Computed values

half-Heusler ScNiSb in F-43m by PBE (remark: without LO-TO splitting) => highest-frequency Γ mode without LO–TO splitting 235 cm^-1
Zr2N2O in P21/m by PBE0@PBE => theoretical energy gap 2.85 eV
B1 FNa by r²SCAN+rVV10 => Hill-averaged Poisson ratio 0.229, v_L (polycrystal) 6.452 km s⁻¹, v_t (polycrystal) 3.826 km s⁻¹, Debye temperature from elastic constants 554.5 K [expt.: Poisson's ratio 0.24 (cubic, polycrystal, 293 K), longitudinal speed of sound 5.67 km/s (298 K), transverse speed of sound 3.323 km/s (NaCl structure, polycrystal, derived from elastic constants and density, VRH average), Debye temperature 492 K (from elastic constants at 4.2 K)]
BiLi₂PbSb in P4mm by vdW-DF-cx => atomic volume 28.4 Å³/atom
C₂TaV in R3̄m, uniaxially strained by +0.75% along [0001] by PBE => atomic volume 10.2 Å³/atom
Sc2Te3, sheet, +2% uniaxial strain along a shortest lattice vector by LDA => lowest Γ-point phonon frequency excluding acoustic modes (imaginary reported as negative) 49.35 cm^-1
YLuAl2O6 in P-3m1, +1.6% biaxial strain in the (10-10) plane by HSE06@PBE => theoretical lowest direct band-gap energy E_dir 5.483 eV
CdCl₂ in R3̄m, ε_biax = -1% in the (0001) plane by PBE+D3(BJ) => unit cell dimension a 3.819 Å, c lattice constant 17.63 Å, ρ 4.100 g/cc, average nearest-neighbour interatomic distance 2.648 Å, minimum distance from Cl to its nearest neighbors 2.648 Å, distance from Cl to its farthest first-shell neighbor 2.648 Å [expt.: unstrained CdCl2 (CdCl2 type, R-3m): a = 3.854 Å; unstrained CdCl2 (R-3m): density 4.05 g/cm³ (given as relative density)]
TiSiO4 in P2/c, at 4 GPa by PBEsol (remark: doubtful) => hole effective mass (harmonic mean over directions) 1.628 m_e
MoO₆W, 2D form, under an in-plane biaxial strain of +0.75% by PBEsol+U => theoretical energy gap 0.41 eV
NaO₈Ta₃ in Pmmn, uniaxially strained by +1.2% along [010] by SevenNet-0+D3(BJ) (machine-learned potential) => atomic volume 14.4 Å³/atom [expt.: unstrained NaO8Ta3 (Ibam): volume 11.05 Å³/atom (diffraction)]
GaSnTi₆ in P6̄m2 by SevenNet-l3i5 (machine-learned potential) => atomic volume 17.2 Å³/atom
Ag₁₁CuSn₄ in Amm2, biaxially strained by +2.4% in the (001) plane, cell otherwise fixed by PET-OMat-S (machine-learned potential) => E(ε) − E(0) 10.34 meV per atom, ⟨σ_∥⟩ (tension positive) 3.333 GPa
Cl₂F₄K₂Re in P4/mmm, at 3 gigapascals by vdW-DF-cx => spin polarization around the Fermi energy -9.77 %, largest on-site spin moment 2.337 Bohr magnetons
AgAu₂ in Cmcm, ε_biax = -1% in the (001) plane by EAM (force field) => atomic volume 16.7 Å³/atom
As₄Cu₄Mn₄Sr in I4/m by PBE => atomic volume 17.0 Å³/atom
Ga₃O₆Sc in R3 by SevenNet-l3i5 (machine-learned potential) => formation enthalpy -2.22 eV per atom
GeO₈PbSi₂ in C2/m by PBEsol (remark: doubtful) => low-frequency dielectric constant 18.1
GeS in R3m by LDA => bulk elastic modulus 59 GPa [expt.: GeS (alpha-SnS type, Pnma): bulk modulus 40.7 GPa]
CN₄Ti₅ in I4/m, biaxially strained by +1.6% in the (001) plane, cell otherwise fixed by PBEsol => electronic DOS in a window of about ±0.2 eV centered on the Fermi energy 0.392 states/eV per atom, E(ε) − E(0) 10.13 meV per atom, ⟨σ_∥⟩ (tension positive) 10.58 GPa
Mo₂N₃W in P6̄m2 by r2SCAN => electronic DOS in a window of about ±0.2 eV centered on the Fermi energy 0.547 states/eV per atom
CdO₂Sn in Cm, ε_biax = -1.5% in the (010) plane by rev-vdW-DF2 => distance from Sn to its farthest first-shell neighbor 2.613 Å, ε_⊥ (normal to the (010) plane) 1.134 %
CGe₄PbSi₄ in R3m by PBEsol => electronic DOS in a window of about ±0.2 eV centered on the Fermi energy 0.213 states/eV per atom
Au9Ag2CuIn3 in P3m1, at 8 GPa by MACE-MPA-0 (machine-learned potential) => atomic volume 19.4 Å³/atom